{"formula": "CdI2-type MnI2", "case": "at the r2SCAN+U+rVV10 geometry", "xc": "r²SCAN0", "calculated band gap [eV]": 4.6, "measured": "MnI2 (P-3m1): band gap = 4.4 eV (film, 1 layer, scanning tunnelling microscopy and spectroscopy)"}
{"formula": "stibnite Sb2S3", "sg": "Pnma", "case": "on the r2SCAN+rVV10 structure", "xc": "G0W0@r²SCAN, plus r²SCAN's shift by spin-orbit coupling", "calculated band gap [eV]": 1.9, "measured": "band gap = 1.7 eV (orthorhombic stibnite, single crystal, optical absorption)"}
{"formula": "B1 BaS", "case": "cell and ions relaxed in r2SCAN+rVV10", "xc": "G0W0@r²SCAN", "calculated band gap [eV]": 3.9, "measured": "band gap = 3.78 eV"}
{"formula": "H3 In1 O3", "sg": "R-3", "case": "with r2SCAN cell and atomic positions", "xc": "an optimally tuned hybrid with spin-orbit coupling", "calculated band gap [eV]": 6.1, "measured": "H3 In1 O3 (Im-3): band gap = 5.15 eV"}
{"formula": "CsLu7Se11", "sg": "Cmce", "case": "on the r2SCAN+rVV10 structure", "xc": "mTASK", "calculated band gap [eV]": 2.8}
{"formula": "Bi1 Cd1 Cl1 O2", "sg": "P2_1/m", "case": "cell and ions relaxed in r2SCAN+rVV10", "xc": "mBJ", "calculated band gap [eV]": 4.3}
{"formula": "CsYHgSe3", "sg": "Cmcm", "case": "on the r2SCAN+rVV10 structure", "xc": "G0W0@HSE06", "calculated band gap [eV]": 3.0, "measured": "optical gap = 2.54 eV (orthorhombic, single crystal, (001) face)"}
{"formula": "B6 Ba2 H4 O13", "sg": "P2_1", "case": "with r2SCAN cell and atomic positions", "xc": "G0W0@PBE", "calculated band gap [eV]": 8.4}
{"formula": "HgCr2S4", "sg": "Fd-3m", "xc": "r2SCAN", "calculated band gap [eV]": 0.4, "measured": "optical gap = 1.4 eV (optical absorption edge)"}
{"formula": "galena (PbS)", "sg": "Fm-3m", "case": "on the r2SCAN+rVV10 structure", "xc": "HSE06", "calculated band gap [eV]": 0.8, "measured": "band gap = 0.41 eV (direct)"}
{"formula": "monoclinic CrCl3", "xc": "HSE06+D3", "remark": "D3 may have made this false", "calculated band gap [eV]": 3.9, "measured": "optical gap = 3.1 eV (monoclinic layered, optical transmission)"}
{"formula": "tetragonal LaOCl", "case": "with r2SCAN cell and atomic positions", "xc": "LC-ωPBE", "calculated band gap [eV]": 11.0}
{"formula": "wolframite-type FeWO4", "xc": "HSE06+D3", "remark": "D3 may have made this false", "calculated band gap [eV]": 2.3}
{"formula": "zircon-type LuVO4", "sg": "I4_1/amd", "xc": "HSE06", "calculated band gap [eV]": 4.6, "measured": "band gap = 3.8 eV (single crystal)"}
{"formula": "F3 In1", "sg": "R-3c", "case": "with r2SCAN cell and atomic positions", "xc": "HSE06 with spin-orbit coupling", "calculated band gap [eV]": 6.5, "measured": "band gap = 8.2 eV"}
{"formula": "Al1 As1", "case": "with r2SCAN cell and atomic positions", "xc": "B3LYP", "calculated band gap [eV]": 2.8, "measured": "band gap = 2.2 eV (zinc blende, 300 K)"}